Calculated properties

With DFT (PBE), we obtain for WMo₃ (Fm-3m) (remark: doubtful: it includes the strain energy of another functional's geometry) an energy of mixing from Mo and W in the Im-3m structure of -5.017 meV/atom.

Calculations on PbS (P6₃/mmc) with DFT (PBEsol) yield an electron effective mass of 0.26 electron masses. In experiments on PbS (Fm-3m), the electron mass is 0.16 m_e (300 K, n-type, 1-17e17 cm-3, apparent Faraday mass assuming spherical energy surfaces, Faraday rotation).

With MACE-MPA-0 (machine-learned potential), we obtain for AlInO₃ (R3m) (under biaxial strain of +1.2% in the (0001) plane) an energy relative to the unstrained cell of 3.173 meV/atom and a mean in-plane stress, positive in tension of 3.694 GPa.

Calculations on BaK (Pm-3m) with DFT (PBEsol) yield a volume of 65.1 Å³ per atom.

Calculations on hexagonal La2O3 (P-3m1) (at 2 GPa) with PET-OMAD-S (machine-learned potential) (remark: doubtful: it relaxed to a cell whose proportions differ from the given one's by over 8%) yield a lowest optical phonon at the zone centre (negative if imaginary) of 99.55 cm⁻¹.

Calculations on 3R-AlCuO₂ (under biaxial strain of -1% in the (0001) plane) with DFT-LDA yield an energy relative to the unstrained cell of 2.257 meV/atom and a mean in-plane stress, positive in tension of -3.844 GPa.

With PET-OMAD-S (machine-learned potential), we obtain for cubic BaF₂ (at 7.5 gigapascals) a mean lattice thermal conductivity at 300 K of 17.21 W/(m K) and a mean lattice thermal conductivity at 300 K with a single isotope of each element of 17.32 W/(m K). When BaF2 (cubic, Fm-3m) at ambient pressure is measured, the thermal conductivity is 11.7 W/(m K) (286 K).

Calculations on δ-TiH₂ (Fm-3m) (under biaxial strain of +2% in the (001) plane) with DFT (PBE) yield a density of states within about 0.2 eV of the Fermi level of 0.455 states/eV per atom, a Drude plasma energy (mean over directions) of 2.999 eV, a Drude plasma energy (in the basal plane) of 2.958 eV, a Drude plasma energy (along c) of 3.078 eV, a resistivity times mean free path, ρλ (mean over directions) of 14.76 10⁻¹⁶ Ω m² and a resistivity times mean free path, ρλ (in the basal plane) of 15.19 10⁻¹⁶ Ω m².

With DFT (PBEsol), we obtain for fcc Ca (Fm-3m) (at 0.5 GPa) a density of states within about 0.2 eV of the Fermi level of 1.226 states/eV per atom, a mean Fermi velocity of 3.402 10⁵ m/s, a Drude plasma energy (mean over directions) of 3.974 eV and a resistivity times mean free path, ρλ (mean over directions) of 11.90 10⁻¹⁶ Ω m².

Calculations on cubic PbF₂ (at 20 gigapascals) with DFT (PBEsol) yield a lattice constant a of 5.562 Å, a density of 9.466 g/cm³, a mean distance to the nearest neighbour of 2.408 Å, a shortest distance from F to its first shell of neighbours of 2.408 Å, a longest distance from F to its first shell of neighbours of 2.408 Å and a change in volume of -15.88 %. As measured, PbF2 (Fm-3m) at ambient pressure has a = 5.939 Å (powder XRD). As measured, PbF2 (fluorite, Fm-3m) at ambient pressure has a density of 7.79 g/cm³ (single crystal, 300 K, X-ray density).

With GFN1-xTB (tight binding), we obtain for B₂NP (P3m1) an elastic constant C13 of 80.10 GPa, an elastic constant C33 of 621.4 GPa, an elastic constant C44 of 149.1 GPa, a Poisson's ratio (Hill average) of 0.184, a Vickers hardness (empirical estimate) of 26.32 GPa and a longitudinal speed of sound in a polycrystal of 12.08 km/s.

Calculations on Ni₂LiSi (Fm-3m) with DFT (PBEsol) yield a density of 6.148 g/cm³, a mean distance to the nearest neighbour of 2.373 Å, a lattice constant a of 5.481 Å and a mean distance from the Ni site to its 8 nearest neighbours of 2.373 Å.

Calculations on Al₂InP₂As (P3m1) with HSE06@PBE yield a calculated smallest direct gap of 2.465 eV.

With PBE+D3(BJ), we obtain for rock-salt CaTe (Fm-3m) a calculated smallest direct gap of 2.705 eV.

Calculations on zinc-blende CdS (F-43m) with PBEsol on HSE06 bands + spin-orbit coupling yield an electron mobility at 300 K (mean over directions) of 384.6 cm²/(V s), an electron mobility at 300 K (in the strained plane, on average) of 384.6 cm²/(V s), an electron mobility at 300 K (normal to the strained plane) of 384.6 cm²/(V s), a hole mobility at 300 K (mean over directions) of 30.24 cm²/(V s), a hole mobility at 300 K (in the strained plane, on average) of 30.24 cm²/(V s) and a hole mobility at 300 K (normal to the strained plane) of 30.24 cm²/(V s). Experiment gives it an electron mobility of 20 cm²/(V s) (sphalerite). Experiment gives CdS (wurtzite, P63mc) a hole mobility of 50 cm²/(V s) (300 K).

Calculations on GaAl2P2As (I-4m2) with DFT (PBEsol) yield a hole mass (harmonic mean over directions) of 0.257 m_e, a shear modulus (Hill average) of 45.39 GPa, a Young's modulus (Hill average) of 114.7 GPa, an elastic constant C11 of 150.8 GPa and an elastic constant C12 of 31.80 GPa.